{"formula": "HfMg", "sg": "P4/nmm", "case": "using the HfCd cell parameters", "xc": "AM05", "density of electronic states g(E) within roughly 0.2 eV on either side of the Fermi level [states/eV per atom]": 0.621}
{"formula": "AsAuCa", "sg": "I4_1md", "xc": "HSE", "density of electronic states g(E) within roughly 0.2 eV on either side of the Fermi level [states/eV per atom]": 0.194}
{"formula": "ScPt2Sn", "sg": "P63/mmc", "xc": "TM", "density of electronic states g(E) within roughly 0.2 eV on either side of the Fermi level [states/eV per atom]": 0.428}
{"formula": "SrPdPt2O6", "sg": "Cmmm", "case": "+4.5% biaxial strain in the (100) plane", "xc": "LDA", "density of electronic states g(E) within roughly 0.2 eV on either side of the Fermi level [states/eV per atom]": 0.363}
{"formula": "Al2Fe7", "sg": "P-3m1", "case": "(0001) in-plane biaxial strain of +1.2%", "xc": "HSE", "density of electronic states g(E) within roughly 0.2 eV on either side of the Fermi level [states/eV per atom]": 0.335, "degree of spin polarisation around EF [%]": -26.66, "maximum site-projected spin moment [μB]": 3.068, "strain energy [meV per atom]": 3.964, "mean in-plane stress (negative in compression) [GPa]": 3.987}
{"formula": "HfIrYZn", "sg": "F-43m", "xc": "LAK", "density of electronic states g(E) within roughly 0.2 eV on either side of the Fermi level [states/eV per atom]": 0.447, "mean carrier speed at the Fermi energy [10⁵ m/s]": 4.161}
{"formula": "Ca5Mg", "sg": "P-62m", "xc": "LDA", "remark": "doubtful: the average over energy may be far from the value at the Fermi level itself, and can even change the other way", "density of electronic states g(E) within roughly 0.2 eV on either side of the Fermi level [states/eV per atom]": 1.027}
{"formula": "CuSbZn", "sg": "Cmcm", "xc": "r²SCAN", "remark": "doubtful", "density of electronic states g(E) within roughly 0.2 eV on either side of the Fermi level [states/eV per atom]": 0.265}
{"formula": "CHf2N3Ti2", "sg": "Pmmm", "xc": "AM05", "density of electronic states g(E) within roughly 0.2 eV on either side of the Fermi level [states/eV per atom]": 0.337}
{"formula": "Pb2Zr", "sg": "Cmcm", "xc": "SOGGA", "density of electronic states g(E) within roughly 0.2 eV on either side of the Fermi level [states/eV per atom]": 0.366}
{"formula": "Au4Cr", "sg": "I4/m", "xc": "HSE", "remark": "not the ground state", "density of electronic states g(E) within roughly 0.2 eV on either side of the Fermi level [states/eV per atom]": 0.294, "degree of spin polarisation around EF [%]": 9.42, "maximum site-projected spin moment [μB]": 4.133, "lab value": "ordered moment 3.2 μB (Au4X structure, for Cr, literature magnetic measurement)"}
{"formula": "L12 FePd3", "sg": "Pm-3m", "case": "(110) in-plane biaxial strain of +4.5%", "xc": "r²SCAN", "density of electronic states g(E) within roughly 0.2 eV on either side of the Fermi level [states/eV per atom]": 0.608, "mean carrier speed at the Fermi energy [10⁵ m/s]": 3.868, "degree of spin polarisation around EF [%]": -45.63, "maximum site-projected spin moment [μB]": 3.626, "strain energy [meV per atom]": 53.82, "mean in-plane stress (negative in compression) [GPa]": 12.48, "lab value": "FePd3 (Pm-3m): ordered moment 3 μB (for Fe, a preliminary value, reduced to 0 K, by neutron diffraction, on an ordered as-cast sample)"}
{"formula": "HfNiPdPt", "sg": "Pmmm", "xc": "LDA", "density of electronic states g(E) within roughly 0.2 eV on either side of the Fermi level [states/eV per atom]": 0.268, "mean carrier speed at the Fermi energy [10⁵ m/s]": 2.625}
{"formula": "CuHfZr2", "sg": "P4/mmm", "case": "(001) in-plane biaxial strain of -0.8%", "xc": "GGA-PBEsol", "density of electronic states g(E) within roughly 0.2 eV on either side of the Fermi level [states/eV per atom]": 0.747, "mean carrier speed at the Fermi energy [10⁵ m/s]": 2.930, "strain energy [meV per atom]": 1.091, "mean in-plane stress (negative in compression) [GPa]": -1.085}
{"formula": "AgCu5", "sg": "P4/mmm", "case": "+0.75% uniaxial deformation along [110]", "xc": "HSE", "density of electronic states g(E) within roughly 0.2 eV on either side of the Fermi level [states/eV per atom]": 0.236, "strain energy [meV per atom]": -0.002, "uniaxial stress (tension positive) [GPa]": 0.261}
{"formula": "diiron carbide", "sg": "I4/mcm", "case": "using the Fe2B cell parameters", "xc": "HSE", "density of electronic states g(E) within roughly 0.2 eV on either side of the Fermi level [states/eV per atom]": 0.277, "degree of spin polarisation around EF [%]": -15.57, "maximum site-projected spin moment [μB]": 3.076}